Simulation summary

| compound | space group | functional | result | measured |
|---|---|---|---|---|
| FeCrO3 | R3c | HSE06 hybrid DFT | calculated least direct gap 3.35 eV; density 5.27 g/cm³; energy above competing phases 9 meV/atom | FeCrO3 (alloy, R-3c): band gap 1.67 eV (diffuse reflectance at room temperature); FeCrO3 (R-3c): density 5 g/cm³ |
| LiGaBO3 | P-1 | HSE06 hybrid DFT | calculated least direct gap 5.49 eV; density 3.21 g/cm³; energy above competing phases -25 meV/atom | - |
| cubic perovskite barium zirconium trisulfide | - | HSE06 hybrid DFT | calculated least direct gap 1.65 eV | BaZrS3 (distorted perovskite, Pnma): band gap 1.85 eV (ceramic, optical measurement) |
| Be3H4ClF | P1 | HSE06 hybrid DFT | calculated least direct gap 7.25 eV; density 1.31 g/cm³ | - |